Simulation summary

compound, symmetry, system, lab value, method, remark, result
Rh5Sr2Sb4, "Fmmm, no. 69", "Bi_Sb center, 1 in every 12 substituted", -, HSE, -, density of states within about 0.4 eV of the Fermi level 0.407 states/eV per atom
NiTb2As2, "P6_3/mmc, no. 194", "Ag_Ni center, 1 in every 6 substituted", -, GGA-PBEsol, -, substitution energy 1.0 eV
Bi4Sc2Ba3, "C2/m, no. 12", -, -, r²SCAN, -, volume 40 Å³ per atom
BaIrAlO6, P312, "(11-20) surface, 5.1 Å film", -, GGA-PBEsol, -, electron affinity 5.2 eV
WUC2, "Pnma, no. 62", "Re_W center, 25% Re-doped", -, r²SCAN, -, lattice constant a 5.621 Å; lattice constant b 3.200 Å; lattice constant c 11.03 Å; mean distance from the doped site to its 5 nearest neighbours 2.147 Å; change in volume per atom -0.758 %
NiLaGeN(100) surface, "P4/nmm, no. 129", 5.7-Å-thick slab, -, r²SCAN+rVV10, -, work function 3.0 eV
Al3CoRu2, "P4/mmm, no. 123", "neutral V_Ru center, periodic cell with 24 atoms", -, r²SCAN, -, density of states within about 0.4 eV of the Fermi level 0.570 states/eV per atom
ZnCdSSe, "Pm, no. 6", "neutral Zn_i center, periodic cell with 32 atoms", -, HSE, -, calculated gap between filled and empty levels 0.575 eV
Al2ZnCu4Ti, "P4/mmm, no. 123", "Ga_Zn center, 1 in every 4 substituted", -, GGA-PBEsol, -, density of states within about 0.4 eV of the Fermi level 0.390 states/eV per atom
FeCaTeO6, "P312, no. 149", "neutral H_i center, periodic cell with 27 atoms", -, HSE, doubtful, calculated widest gap near the Fermi level 1.144 eV
NiYP2(100) surface, "I-4m2, no. 119", 9.4-Å-thick slab, -, DFT-LDA, -, density of states within about 0.2 eV of the Fermi level 0.483 states/eV per atom
Rh4MnHf5(110) surface, "P4/mmm, no. 123", 4.5-Å-thick slab, -, HSE, -, work function 3.9 eV
CaRuPb2O6, P21/c, "neutral O vacancy (site 1 of 3), 40-atom cell", -, HSE, -, density of states within about 0.4 eV of the Fermi level 0.119 states/eV per atom; spin polarisation near the Fermi level 92.41 %; net spin moment of the cell 10 μB; largest spin moment on one atom 1.677 μB
CaSr2NAs, "Imma, no. 74", "Bi_As center, 1 in every 8 substituted", -, GGA-PBEsol, -, substitution energy 0.3 eV
FeSi-type OsSi, P213, -, -, r²SCAN, -, onset of strong absorption (10 per μm) 1.192 eV; reflectance at 589 nm 47.24 %; refractive index at 589 nm 4.880; extinction coefficient at 193 nm 2.272
AuV5, "Cmmm, no. 65", -, -, MACE-MPA-0 (machine-learned potential), without LO-TO splitting, highest zone-center phonon 245 cm⁻¹
PtSbTe, P213, "(001) surface, 6.5 Å film", -, HSE, -, calculated band gap 0.0 eV
Al3AsP2, Cc, -, -, GFN1-xTB (tight binding), -, shear modulus (Hill average) 35.35 GPa; Young's modulus (Hill average) 90.67 GPa; highest zone-centre vibration of the computed cell 401.3 cm⁻¹; energy of mixing from AlAs and AlP in the F-43m structure -27.21 meV/atom; Poisson's ratio (Hill average) 0.282; Vickers hardness (empirical estimate) 5.338 GPa
CrCsSe2, "R-3m, no. 166", -, -, PBEsol+DMFT, -, largest lasting moment of a d shell in the paramagnet 3.319 μB; largest instantaneous moment of a d shell 3.509 μB
ZnSc4, "I4/mmm, no. 139", -, -, HSE12, -, density of states within about 0.2 eV of the Fermi level 0.703 states/eV per atom
Cu2CdGeTe4, I-42m, "Pb substituting for Cd, 1 in 5", -, r²SCAN, doubtful, substitution energy 0.8 eV
WV2TiN2(100) surface, "Imm2, no. 44", 7.9-Å-thick slab, -, PET-OMAD-S (machine-learned potential), -, surface energy 2.2 J/m²
Sr3HfFe2O9, P-3m1, -, -, r²SCAN, -, calculated band gap 0.0 eV
M-yttrium tantalate, -, "Bi_Y center, 1 in every 8 substituted", undoped YTaO4 (C2/c): band gap 5.0 eV (transmittance), HSE, -, calculated widest gap near the Fermi level 5.078 eV; calculated gap between filled and empty levels 5.078 eV
ordered BaSe0.25Te0.75, "Cmmm, no. 65", -, -, GGA-PBEsol, -, bulk modulus 34 GPa
AuAgY3La, "I4/mmm, no. 139", -, -, GGA-PBEsol, -, volume 26 Å³ per atom
Al2Fe3B2(100) surface, "Cmmm, no. 65", 7.2-Å-thick slab, -, HSE12, -, density of states within about 0.2 eV of the Fermi level 0.174 states/eV per atom; spin polarisation near the Fermi level -3.70 %; largest spin moment on one atom 3.200 μB
GaInNi12MoV, "I4mm, no. 107", -, -, PET-OMat-S (machine-learned potential), -, formation energy -0.2 eV per atom
LaNa3Cl6(11-20) surface, "R-3, no. 148", 10.5-Å-thick slab, -, HSE, -, electron affinity 2.2 eV
Zn4AuZr, "P6/mmm, no. 191", "Hf_Zr center, 1 in every 6 substituted", -, r²SCAN+SOC, -, density of states within about 0.4 eV of the Fermi level 0.370 states/eV per atom
CrIn2TeO8(010) surface, "Cmmm, no. 65", 6.9-Å-thick slab, -, r²SCAN+rVV10, -, ionization energy 6.9 eV
BaSbAsO6, "P312, no. 149", -, -, r²SCAN, -, electron effective mass 0.45 electron masses